Simulation summary

Calculations on As<sub>2</sub>BiCu<sub>3</sub>P (space group P-6m2, no. 187) with DFT-r2SCAN yield a formation energy of 0.55 eV/atom.
Calculations on Co<sub>2</sub>Ir (space group P3m1, no. 156) (-0.5% uniaxial deformation along [1-100]) with MACE-MPA-0 (machine-learned potential) yield an energy relative to the unstrained cell of 0.391 meV/atom and a uniaxial stress, positive in tension of -2.029 GPa.
Calculations on H<sub>8</sub>Li<sub>3</sub>N<sub>4</sub>Tl (space group I-4, no. 82) with DFT (LDA) yield an electron effective mass of 1.24 m_e.
With DFT-HSE06, we obtain for AsGaInP (space group R3m, no. 160) a calculated band gap of 0.69 eV.
Calculations on NbTaAl6 (space group C2/m) with DFT-PBE yield a shortest distance from Al to its first shell of neighbours of 2.723 Å and a longest distance from Al to its first shell of neighbours of 2.892 Å.
Calculations on CoFe (space group C2/m, no. 12) (lattice fixed to that of RuCo) with DFT-PBE yield a density of states within about 0.2 eV of the Fermi level of 0.843 states/eV per atom, a mean Fermi velocity of 3.329 10⁵ m/s, a spin polarisation near the Fermi level of -65.27 % and a largest spin moment on one atom of 2.717 μB. Measurements on unstrained Fe0.5Co0.5 (alloy) find an ordered moment of 2.9 μB (for Fe, neutron diffraction).
With PBE0@PBE, we obtain for an atomically thin sheet of MoS<sub>3</sub>Se<sub>3</sub>W<sub>2</sub> (under an in-plane biaxial strain of +1%) (remark: doubtful) an electron affinity of 3.20 eV.
Calculations on H (space group Cmmm, no. 65) with rev-vdW-DF2 (remark: doubtful) yield a lattice constant a of 3.415 Å, a lattice constant b of 5.295 Å and a lattice constant c of 3.110 Å.
Calculations on Al with PET-OMAD-S (machine-learned potential) yield a longitudinal speed of sound in a polycrystal of 6.884 km/s, a transverse speed of sound in a polycrystal of 3.667 km/s and an elastic Debye temperature of 482.3 K. As measured, it has a longitudinal speed of sound of 6300 m/s (mean value), a transverse speed of sound of 3.08 km/s (polycrystal, 293 K) and a Debye temperature of 420 K (approximate value).
With SCAN, we obtain for O<sub>8</sub>RuTaTi<sub>2</sub> (space group Pmmm, no. 47) (remark: doubtful: it includes the strain energy of another functional's geometry) a formation energy of -2.75 eV/atom.
With DFT-PBEsol, we obtain for CoPtSi<sub>2</sub> (space group P2<sub>1</sub>, no. 4) (lattice fixed to that of CoNiSi<sub>2</sub>) a mean distance to the nearest neighbour of 2.267 Å and a mean distance from the Pt site to its 13 nearest neighbours of 2.552 Å.
Calculations on Au2P3 (space group C2/m) with DFT-PBE yield a lattice constant a of 5.921 Å, a lattice constant b of 14.56 Å, a lattice constant c of 4.758 Å, a density of 8.283 g/cm³, a mean distance to the nearest neighbour of 2.281 Å and a β of the conventional cell of 107.9 °. As measured, it has a = 5.863, b = 14.439, c = 4.674 Å (X-ray diffraction, on the paper's own axes).
Calculations on Cd<sub>2</sub>PbS<sub>3</sub> (space group Cc, no. 9) (-1.2% uniaxial deformation along [010]) with DFT-PBEsol yield a longest distance from Cd to its first shell of neighbours of 2.543 Å and a mean transverse strain of 0.628 %.
Calculations on BInN<sub>5</sub>Sc<sub>3</sub> (space group R3m, no. 160) with DFT-PBEsol yield an electron effective mass of 0.48 m_e.
Calculations on MgO<sub>2</sub>Zn (space group P3m1, no. 156) (biaxially strained by -2% in the (10-10) plane) with GLLB-SC yield an electron effective mass of 0.33 m_e.
With DFT-PBEsol, we obtain for GeO<sub>8</sub>Ti<sub>3</sub> (space group P2/m, no. 10) a volume of 10.2 Å³/atom.
With DFT-PBE, we obtain for Cd<sub>2</sub>S<sub>5</sub>Zn<sub>3</sub> (space group R3m, no. 160) (biaxially strained by +1.2% in the (0001) plane) a volume of 23.0 Å³/atom.
With Stillinger-Weber (force field), we obtain for HgS<sub>5</sub>Zn<sub>4</sub> (space group R3m, no. 160) (remark: without LO-TO splitting) a highest zone-center phonon of 463 cm-1.
Calculations on TiSiO4 (space group Cmmm) (-2.25% uniaxial strain along [100], other dimensions held) with r²SCAN0 yield a calculated smallest direct gap of 3.767 eV.
With PET-OMat-S (machine-learned potential), we obtain for C<sub>2</sub>NbSi (space group P6<sub>3</sub>mc, no. 186) (remark: without LO-TO splitting) a highest zone-center phonon of 697 cm-1.
Calculations on epsilon-Ag<sub>3</sub>Sn with r²SCAN+rVV10 yield a density of states within about 0.2 eV of the Fermi level of 0.278 states/eV per atom.
With DFT-PBE, we obtain for AlGaO<sub>3</sub> (space group R-3, no. 148) (R-3-type order, 25% pairs of dissimilar atoms) a density of 5.104 g/cm³ and a mean distance to the nearest neighbour of 1.899 Å.
Calculations on GeHfMg<sub>4</sub>O<sub>8</sub> (space group P3m1, no. 156) with DFT-PBEsol yield a hole mass (harmonic mean over directions) of 3.073 m_e.
With SevenNet-0 (machine-learned potential), we obtain for tetragonal BaTiO3 (space group P4mm) a volume of 13.6 Å³/atom. Experiment gives BaTiO3 (P4mm) a volume of 12.81 Å³/atom (298 K, diffraction).
Calculations on As<sub>2</sub>NbTa (space group Imm2, no. 44) (biaxially strained by +0.5% in the (001) plane) with DFT-PBEsol yield a volume of 17.2 Å³/atom.
With DFT (LDA), we obtain for TaNbRu6 (space group P4/mmm) (-0.8% biaxial strain in the (001) plane) a strain normal to the (001) plane of 0.931 %.
With DFT-PBE, we obtain for PbSiSn (space group P3m1, no. 156) a density of states within about 0.4 eV of the Fermi level of 0.303 states/eV per atom.
Calculations on wurtzite SiGe (space group P63mc) with DFT-PBE yield a volume of 21.9 Å³/atom.
With HSE06@PBE, we obtain for AlAs<sub>2</sub>Ga (space group Cm, no. 8) (P1 ordered phase) a calculated band gap of 1.57 eV.
With DFT-PBEsol, we obtain for GePt<sub>2</sub> (space group P6<sub>3</sub>/mmc, no. 194) (P = 10 GPa) a volume of 14.5 Å³/atom.
With DFT-PBEsol, we obtain for CZr (space group P6<sub>3</sub>mc, no. 186) (biaxially strained by -2% in the (0001) plane) a lattice constant a of 3.577 Å, a lattice constant c of 45.59 Å, a density of 5.428 g/cm³, a mean distance to the nearest neighbour of 2.167 Å, a shortest distance from C to its first shell of neighbours of 2.155 Å and a longest distance from C to its first shell of neighbours of 2.203 Å. Measurements on unstrained CZr (fcc, Fm-3m) find a density of 6.7 g/cm³.
With HSE06@PBE, we obtain for orthorhombic GeS (space group Pnma, no. 62) a calculated smallest direct gap of 1.764 eV. In the lab, GeS (Pnma) shows a smallest direct gap of 1.59 eV (single crystal, 295 K, photoreflectance).